DFT results

- w-boron nitride (P6<sub>3</sub>mc, no. 186), +3% [0001] uniaxial strain: r²SCAN theoretical energy band gap 5.77 eV; vs measured: unstrained BN (hexagonal, P63/mmc): band gap = 5.95 eV (single crystal, direct)
- magnesium sulphate (Pnma, no. 62): GGA-PBEsol theoretical energy band gap 5.69 eV
- GeSc<sub>2</sub>Se<sub>2</sub>Te<sub>2</sub> (I-4m2, no. 119): HSE06 theoretical energy band gap 1.06 eV
- Ga<sub>2</sub>SSe (R3m, no. 160), at 3 gigapascals: HSE06@PBE theoretical energy band gap 1.56 eV
- CoCu<sub>8</sub>Ni<sub>3</sub> (Pm-3m, no. 221), -2.4% (110) biaxial strain: GGA-PBE theoretical energy band gap 0.00 eV
- F<sub>2</sub>Ge<sub>2</sub>O (C2/m, no. 12): LDA theoretical energy band gap 3.04 eV
- Au<sub>2</sub>CsO<sub>4</sub>Rb (Amm2, no. 38): HSE06@PBE theoretical energy band gap 3.30 eV
- Cu2ClBr (R-3m): r2SCAN+SOC theoretical energy band gap 0.74 eV
- InAlSb2 (P-4m2), at 2 GPa: PBE+SOC theoretical energy band gap 0.32 eV
- SSb<sub>2</sub>Te<sub>2</sub> (R3m, no. 160), at 1.5 gigapascals: HSEsol (remark: doubtful: the step to a band edge, which was taken from another method's bands, may not hold here) theoretical energy band gap 0.48 eV
- lithium aluminum bromide, free-standing 2D crystal: GGA-PBEsol theoretical energy band gap 3.10 eV
- ClITl<sub>2</sub> (Amm2, no. 38), -3% [100] uniaxial strain: GGA-PBEsol theoretical energy band gap 1.47 eV
- InN<sub>2</sub>Sc (P3m1, no. 156), +2.4% (0001) biaxial strain: GGA-PBE theoretical energy band gap 1.12 eV
- InN<sub>3</sub>ScY (P3m1, no. 156), -1% [0001] uniaxial strain: r²SCAN theoretical energy band gap 1.60 eV
- O<sub>4</sub>SiSn (P321, no. 150): GGA-PBEsol theoretical energy band gap 2.26 eV
- orthorhombic zinc germanium nitride: HSE06@PBE theoretical energy band gap 3.00 eV; vs measured: band gap = 3.2 eV
- barium calcium tungstate (I4/m, no. 87): r²SCAN theoretical energy band gap 3.32 eV; vs measured: band gap = 3.6 eV (powder, diffuse reflectance)
- SnGeSi6 (Cm), Cm order with 67% unlike pairs: GGA-PBE theoretical energy band gap 0.22 eV
- rutile HfO2 (P42/mnm), +2% biaxial strain in the (001) plane: GW (G0W0@PBE) theoretical energy band gap 5.58 eV; vs measured: unstrained HfO2 (phase not stated): band gap = 5.8 eV
- Al<sub>2</sub>InN<sub>6</sub>Sc<sub>3</sub> (P31m, no. 157), cell parameters taken from Ga<sub>3</sub>Al<sub>2</sub>InN<sub>6</sub>: GGA-PBEsol theoretical energy band gap 2.84 eV
- SnSeTe (P-3m1), on the lattice of MoSeTe: HSE03 theoretical energy band gap 0.00 eV
- zirconium titanate (I4<sub>1</sub>/a, no. 88): GW (G0W0@PBE) theoretical energy band gap 4.89 eV; vs measured: ZrTiO4 (alloy, Pbcn): band gap = 3.65 eV (diffuse reflectance at room temperature)
- GeSSe, sheet: GGA-PBE (remark: doubtful: the gap is so narrow that the bands may be crossed or inverted) theoretical energy band gap 0.06 eV
- C<sub>2</sub>LaZn<sub>3</sub> (P6/mmm, no. 191): GGA-PBEsol theoretical energy band gap 0.00 eV
- BiLiO<sub>6</sub>Zr<sub>2</sub> (C2/m, no. 12): HSE06@PBE theoretical energy band gap 3.91 eV
- CaSrNF (R3m): HSE06@PBE theoretical energy band gap 2.94 eV
- Ga<sub>3</sub>N<sub>2</sub>P (P6<sub>3</sub>mc, no. 186), at 6 gigapascals: GGA-PBEsol theoretical energy band gap 0.00 eV
- cubic sodium thioantimonate: HSE06 theoretical energy band gap 3.15 eV
- TiNbO4 (Cmmm), -2% biaxial strain in the (100) plane: GGA-PBEsol theoretical energy band gap 0.00 eV
- aluminum nitride (Fm-3m, no. 225), at 3 gigapascals: vdW-DF-C09 theoretical energy band gap 4.56 eV; vs measured: AlN (phase not stated) at ambient pressure: band gap = 6.2 eV (298 K, second group's measurement, ±0.1 eV, optical absorption)
- BiGeSb<sub>3</sub>Te<sub>7</sub> (P3m1, no. 156): MS2 theoretical energy band gap 0.24 eV
- rocksalt tin antimonide (Fm-3m, no. 225), +0.5% [001] uniaxial strain: GGA-PBEsol theoretical energy band gap 0.00 eV; vs measured: unstrained SnSb (phase not stated): band gap = 0 eV (a metal, no gap)